According to PBEsol, harmonic, Ni2N [P4/mmm] has a softest optical mode frequency at q = 0 in GGA-PBEsol (negative if unstable) of 195 cm⁻¹, a highest zone-centre vibrational frequency in PBEsol neglecting LO–TO splitting of 748 cm⁻¹, a minimum phonon wavenumber over wave vectors that double the unit cell (DFT-PBEsol, negative when imaginary) of 60 cm⁻¹, a largest imaginary phonon frequency from PBEsol (shown as negative, 0 if none) of 0 cm⁻¹, a maximum phonon frequency (PBEsol) of 778 cm⁻¹ and a ⟨ω<sub>ph</sub>⟩ from PBEsol of 297 cm⁻¹.
At the PBEsol, harmonic level, CuAu-ordered Ga2SbAs [P-4m2] (element: Sb) shows a softest optical mode frequency at q = 0 in GGA-PBEsol (negative if unstable) of 60 cm⁻¹, a highest zone-centre vibrational frequency in PBEsol neglecting LO–TO splitting of 240 cm⁻¹, a minimum phonon wavenumber over wave vectors that double the unit cell (DFT-PBEsol, negative when imaginary) of 45 cm⁻¹, a largest imaginary phonon frequency from PBEsol (shown as negative, 0 if none) of 0 cm⁻¹, a maximum phonon frequency (PBEsol) of 251 cm⁻¹ and a ⟨ω<sub>ph</sub>⟩ from PBEsol of 157 cm⁻¹.
According to PBEsol, harmonic, layered LiCoO2 [R-3m] has a softest optical mode frequency at q = 0 in GGA-PBEsol (negative if unstable) of 239 cm⁻¹, a highest zone-centre vibrational frequency in PBEsol neglecting LO–TO splitting of 585 cm⁻¹, a minimum phonon wavenumber over wave vectors that double the unit cell (DFT-PBEsol, negative when imaginary) of 84 cm⁻¹, a largest imaginary phonon frequency from PBEsol (shown as negative, 0 if none) of 0 cm⁻¹, a maximum phonon frequency (PBEsol) of 624 cm⁻¹ and a ⟨ω<sub>ph</sub>⟩ from PBEsol of 410 cm⁻¹. In experiments on it, the highest zone-centre phonon is 595 cm⁻¹ (rhombohedral layered, Raman spectroscopy).
At the PBEsol, harmonic level, rhombohedral InSbTe<sub>3</sub> [R3m, #160] (element: Sb) shows a softest optical mode frequency at q = 0 in GGA-PBEsol (negative if unstable) of 45 cm⁻¹, a highest zone-centre vibrational frequency in PBEsol neglecting LO–TO splitting of 159 cm⁻¹, a minimum phonon wavenumber over wave vectors that double the unit cell (DFT-PBEsol, negative when imaginary) of 21 cm⁻¹, a largest imaginary phonon frequency from PBEsol (shown as negative, 0 if none) of 0 cm⁻¹, a maximum phonon frequency (PBEsol) of 164 cm⁻¹ and a ⟨ω<sub>ph</sub>⟩ from PBEsol of 89 cm⁻¹.